DFT results

* Eu₂YbCoC₄ (C2/m): r²SCAN Eu-5d N(E_F) per eV per Eu atom 0.33, Eu-4f N(E_F) per eV per Eu atom 0.66, Yb-5d N(E_F) per eV per Yb atom 0.27, Yb-4f N(E_F) per eV per Yb atom 1.27, Co-3d N(E_F) per eV per Co atom 0.46, C-2p N(E_F) per eV per C atom 0.12
* InBi (Cmce): r²SCAN+rVV10 enthalpy of formation 0.0 eV/atom
* Ce₃Si₂S₈Br (C2/c): r²SCAN Br 4p electron count per atom (filled states) 5.4, Br 4p-band center vs. VBM (occupied states) -2.62 eV
* MgPt₂ (Pnma): r²SCAN unscreened Drude plasma frequency ħω_p 3.71 eV, lowest unscreened intraband plasma energy over electric-field directions 3.55 eV, −ε_1/ε_2 at 633 nm 0.47, percentage of solar radiation absorbed by an opaque slab 35 %, visible light transmittance of a 10 nm film 20 %, width of the photon-energy range with hyperbolic dispersion 0.00 eV
* YIr₂Al₁₀ (Cmcm): r²SCAN imaginary dielectric function ε_2 (interband only) at 0.5 eV 57, imaginary dielectric function ε_2 (interband only) at 0.75 eV 46, imaginary dielectric function ε_2 (interband only) at 1 eV 41, imaginary dielectric function ε_2 (interband only) at 1.25 eV 37, imaginary dielectric function ε_2 (interband only) at 1.5 eV 31, imaginary dielectric function ε_2 (interband only) at 2 eV 32
* Zr₅Mn₄Pd (P4/mmm): r²SCAN volume per atom 19 Å³/atom
* ErPt₃Al₅ (Pnma): r²SCAN width of the photon-energy range with hyperbolic dispersion 0.00 eV, ⟨ε_2^inter⟩ (800–2500 nm) 46
* NpCl₄ (I4₁/amd): r²SCAN+rVV10 volume per atom 26 Å³/atom; vs measured: volume 25.38 Å³/atom (diffraction)
* NiZn₄ (I4/m): r²SCAN CIE L* 84, CIELAB a* -1, colour coordinate b* 1, C*_ab 1
* NiPtGa2 (C2/m): r²SCAN σ_abs/V for a small spherical nanoparticle in water at λ = 400–700 nm 19 μm²/μm³, σ_abs/V for a small spherical nanoparticle in water at λ = 700–1350 nm 6.5 μm²/μm³
* Sr₂PdPt (P4/mmm): r²SCAN imaginary dielectric function ε_2 (interband only) at 0.5 eV 26, imaginary dielectric function ε_2 (interband only) at 0.75 eV 23, imaginary dielectric function ε_2 (interband only) at 1 eV 26, imaginary dielectric function ε_2 (interband only) at 1.25 eV 34, imaginary dielectric function ε_2 (interband only) at 1.5 eV 32, imaginary dielectric function ε_2 (interband only) at 2 eV 15
* CsLa(CO₃)₂ (C2/c): r²SCAN shifted to the HSE06 gap refractive index extrapolated to infinite wavelength 1.66, optical permittivity ε_opt 2.76, index of refraction at 589 nm 1.68, double refraction at long wavelengths 0.102, birefringence Δn at 589 nm 0.107, Abbe number V_d 55